3R-silver indium oxide was studied in optB88-vdW, where its elastic stiffness constant C33 equals 290.6 GPa, its elastic stiffness constant C44 equals 2.86 GPa and its VRH Poisson's ratio equals 0.408. Within WC, HfO2 (P42/nmc) is found to have a V/N of 10.9 Å³/atom. In experiments on HfO2 (P21/c), the volume is 11.53 Å³/atom (diffraction). Within DFT-PBE, Ta₂FeC₂ (P4/mbm, tetragonal) is found to have a formation energy from the elements of -0.13 eV per atom. Cu₂BiGaO₄ (P-3m1, trigonal) was studied in DFT-PBEsol, where its bulk modulus K equals 115 GPa. Within GFN1-xTB (tight binding), Ga5Al2SbAs6 (R3m) is found to have a V/N of 24.0 Å³/atom. Within DFT-r2SCAN, Mg₅S₄Se (R3m, rhombohedral) is found to have a calculated E_g (direct) of 3.293 eV. Within DFT-PBE, gadolinium copper oxide (Gd₂CuO₄) (I4/mmm, tetragonal) (+3% (001) biaxial strain) is found to have a strain perpendicular to the (001) plane of -1.357 %. Within DFT-PBEsol, K₂InGaSe₄ (I-42m, tetragonal) is found to have a formation energy from the elements of -0.91 eV per atom. cubic strontium zirconium trioxide (Pm-3m, cubic) was studied in PW91, where its calculated E_g equals 3.39 eV. Within PET-OMat-S (machine-learned potential), CrMnP2 (P-3m1) (remark: without LO-TO splitting) is found to have a highest phonon wavenumber at q = 0 (without LO–TO splitting) of 403 cm⁻¹. TaNbC2 (R-3m) (+3.6% biaxial strain in the (0001) plane) was studied in DFT-PBE, where its calculated E_g equals 0.00 eV. NiAs-type molybdenum mononitride (P6₃/mmc, hexagonal) was studied in PW91, where its density of states within about 0.2 eV of the Fermi energy equals 0.464 states/eV per atom and its Fermi-surface average of v_F equals 6.972 10⁵ m/s. Within SevenNet-0 (machine-learned potential), SrCuTiO₄ (I4mm, tetragonal) (remark: without LO-TO splitting) is found to have a highest phonon wavenumber at q = 0 (without LO–TO splitting) of 715 cm⁻¹. Ti₃Ta₃C₄Si₂ (P3m1, trigonal) was studied in PET-OMat-S (machine-learned potential), where its wavenumber of the lowest-lying optical phonon at the Brillouin zone centre (negative if imaginary) equals 59.22 cm⁻¹. Mo₃C₂P (R32, rhombohedral) was studied in revPBE (remark: doubtful: it includes the strain energy of another functional's geometry), where its formation energy from the elements equals -0.13 eV per atom. CoSb2 (Pa-3) was studied in DFT-PBEsol, where its calculated E_g equals 0.00 eV. Experimentally, CoSb2 (P21/c) has a band gap of 0.17 eV (thermal gap). Within DFT (LDA), SnSi₂CGe₂ (P3m1, trigonal) (-2% (0001) biaxial strain) is found to have an energy relative to the unstrained structure of 11.34 meV/atom and an avg. in-plane stress (+ = tension) of -5.038 GPa. Within GFN1-xTB (tight binding), CoNi2Si6 (P-3m1) (-4.5% biaxial strain in the (0001) plane) (remark: doubtful: it relaxed to a cell whose proportions differ from the given one's by over 8%) is found to have an energy relative to the unstrained structure of -9.026 meV/atom and an avg. in-plane stress (+ = tension) of 0.280 GPa. AuInSn (P3m1, trigonal) was studied in PET-OMat-S (machine-learned potential) (remark: doubtful: it relaxed to a cell whose proportions differ from the given one's by over 8%), where its V/N equals 25.5 Å³/atom. lead zirconate titanate 50/50 (Pb₂ZrTiO₆) (P4/mmm, tetragonal) was studied in DFT-PBEsol (remark: doubtful), where its m_e* equals 0.74 m₀. Within DFT-PBEsol, CoPt (Pm-3m, cubic) is found to have a D_calc of 16.12 g/cm³, a mean NN distance of 2.571 Å, a unit-cell parameter a of 2.969 Å and an average distance from the Pt site to its 8 nearest neighbors of 2.571 Å. When CoPt (P4/mmm) is measured, the density is 15.5 g/cm³ (permanent magnet grade). α-cristobalite silicon(IV) oxide (P4₁2₁2, tetragonal) was studied in DFT-PBEsol, where its D_calc equals 2.257 g/cm³, its mean NN distance equals 1.616 Å, its unit-cell parameter a equals 5.024 Å, its c equals 7.004 Å and its shortest Si–X distance (X any atom) equals 1.616 Å. As measured, it has a density of 2.26 g/cm³ (cristobalite, X-ray density, phase in fly ash sintered at 1200 C, X-ray diffraction) and a = 4.979, c = 6.95 Å (low-cristobalite). Within HSE06@PBE, a 2D sheet of indium(II) telluride (InTe) is found to have a calculated E_g (direct) of 1.958 eV. NbMnB2 (Amm2) was studied in DFT-PBE, where its density of states within about 0.2 eV of the Fermi energy equals 0.499 states/eV per atom, its Fermi-surface average of v_F equals 3.092 10⁵ m/s, its spin polarization near the Fermi level equals 37.57 % and its largest atomic spin magnetic moment equals 2.143 Bohr magnetons. YIn₂N₃ (P-3m1, trigonal) was studied in PW91 (remark: doubtful), where its orientationally averaged effective hole mass (harmonic average) equals 0.665 m₀. GeSe₂O₆ (P2₁/c, monoclinic) was studied in DFT-PBE, where its V/N equals 14.9 Å³/atom. Zn₈S₅Se₃ (P3m1, trigonal) was studied in DFT-PBEsol, where its m_e* equals 0.14 m₀. Within DFT-PBE, Ba₂TiSnO₆ (P4mm, tetragonal) (-2% (001) biaxial strain) is found to have a unit-cell parameter a of 5.667 Å, a c of 4.302 Å, a D_calc of 6.459 g/cm³, a mean NN distance of 2.132 Å, a shortest center-to-vertex distance in the Ba coordination polyhedron of 2.834 Å and a longest Ba–neighbour distance in the first coordination sphere of 3.009 Å. Cs₂O₆IBr (Cm, monoclinic) was studied in SevenNet-0 (machine-learned potential), where its formation energy from the elements equals -0.89 eV per atom. Within DFT-PBEsol, Ba2ZrPbO6 (P4/mmm) is found to have a G_H of 81.85 GPa, a VRH Young's modulus of 205.8 GPa, an elastic stiffness constant C11 of 275.9 GPa, an elastic stiffness constant C12 of 74.26 GPa and an elastic stiffness constant C13 of 75.12 GPa. AlInN₂ (P4/mmm, tetragonal) (constrained to the ScInN₂ lattice) was studied in DFT-PBE, where its elastic stiffness constant C33 equals 138.5 GPa, its elastic stiffness constant C44 equals 144.3 GPa, its VRH Poisson's ratio equals 0.215, its polycrystalline longitudinal sound velocity equals 6.134 km/s, its transverse acoustic velocity v_T in polycrystalline form equals 3.697 km/s and its Debye temperature Θ_D from the average sound velocity equals 526.7 K. Within DFT-r2SCAN, a 2D sheet of Hf₂Te₃S₃ (remark: doubtful) is found to have an E_vac − E_F of 4.59 eV.